Computed values

When rhombohedral Fe8Al3 (R-3m) is calculated with r2SCAN+rVV10, the formation enthalpy is -0.14 eV/atom.
When CaAu2Si (Pnma) is calculated with r2SCAN, the magnetic moment is 0.00 μB/atom.
When the (010) facet of monoclinic In5As3Se3 (Cm) is calculated with r2SCAN, the ionization potential (IP) is 5.77 eV.
When tetragonal FeCrTeO6 (P4_2nm) is calculated with r2SCAN+rVV10, the average volume per atom is 10.5 Å3/atom.
We ran G0W0 from r2SCAN on Sr2Ta2O7 (Cmcm) (start: r²SCAN) and found that its minimum direct G0W0 band gap (r2SCAN starting point) is 5.09 eV and its r2SCAN-based G0W0 direct–fundamental gap difference is 0.02 eV. Experimentally, Sr2Ta2O7 (Cmcm) has a band gap of 4.6 eV.
When ZrSnO4 (P2/c) is calculated with HSE06, the calculated smallest valence-to-conduction band separation at the same k-point is 5.45 eV.
When the (101) surface of Nb3B2 (P4/mbm) is calculated with r2SCAN, the surface energy σ is 3.33 J m⁻².
We ran r2SCAN+rVV10 on the (110) facet of orthorhombic PbCuAsS3 (Pmn2_1) and found that its surface energy σ is 0.47 J m⁻².
When the (10-11) facet of hexagonal SmMn6Ge6 (P6/mmm) is calculated with RPBE, the work function φ is 4.35 eV.
We ran HSE06 on tetragonal Ra2ZrS4 (I4/mmm) and found that its calculated smallest valence-to-conduction band separation at the same k-point is 1.60 eV and its calculated Eg^SOC is 1.52 eV.
We ran r2SCAN+rVV10 on trigonal Rb2SeS (P31m) and found that its average volume per atom is 35.9 Å3/atom.
When the (100) facet of cubic Bi5S8 (F-43m) is calculated with RPBE (remark: relaxed again to a volume 9% larger than its try's), the RPBE adsorption energy of H is -0.82 eV.
We ran r2SCAN, against HSE06's band edges on a Fe-on-B substitution (FeB) in orthorhombic magnesium heptaboride (Imma) and found that its donor level below the CBM is 1.19 eV, its acceptor energy level EA measured from the top of the valence band is 1.45 eV and its min(ET − EV, EC − ET) for the deepest defect level is 0.96 eV.
We ran r2SCAN on the (51-1) facet of monoclinic W15CoB16 (C2) (nonmagnetic calculation) and found that its surface energy σ is 2.40 J m⁻².
When Pd2InAl (P4/mmm) is calculated with r2SCAN, the formation enthalpy is -0.73 eV/atom.
We ran r2SCAN on YTiSbO6 (P312) and found that its average volume per atom is 12.5 Å3/atom.